Simulation summary

formula & symmetry & case & method & remark & volume [Å³ per atom] & measured \\
\hline
MgHgTeSe & Pmm2 & - & MS0 & - & 30.8 & - \\
ordered AlAs$_{0.25}$Sb$_{0.75}$ & No. 156 & +1.5% axial strain in the [0001] direction & PET-OMat-S (machine-learned potential) & - & 28.8 & - \\
V$_{2}$Al & No. 139 & - & MACE-MPA-0 (machine-learned potential) & - & 14.1 & - \\
CuSeO3 & P-1 & at 2 GPa & r2SCAN+D3(BJ) & not the ground state & 12.9 & CuSeO3 (P21/c) at ambient pressure: volume = 13.36 Å³/atom (diffraction) \\
ZrFe$_{5}$O$_{3}$ & No. 157 & - & HSE06 & - & 12.1 & - \\
Ca$_{2}$CdIBr$_{5}$ & No. 8 & -1.2% axial strain in the [010] direction & vdW-DF-C09 & - & 30.0 & - \\
SrSnO$_{3}$ & No. 63 & - & r2SCAN & - & 13.2 & SrSnO3 (Pnma): volume = 13.13 Å³/atom (diffraction) \\
TiO & No. 187 & - & PBEsol & - & 9.4 & TiO (Fm-3m): volume = 9.11 Å³/atom (diffraction) \\
L12 MnPt$_{3}$ & - & -1% (111) biaxial strain & PBEsol & - & 14.3 & unstrained MnPt3 (Pm-3m): volume = 14.83 Å³/atom (diffraction) \\
ordered Mg$_{0.25}$Cd$_{0.5}$Hg$_{0.25}$Te & No. 111 & - & LDA & - & 33.1 & - \\
ZnIn2SiO6 & R3 & - & r2SCAN & - & 10.6 & - \\
CrBiO$_{4}$ & No. 15 & - & HSE06 & doubtful: it relaxed to a cell whose proportions differ from the given one's by over 8% & 13.6 & - \\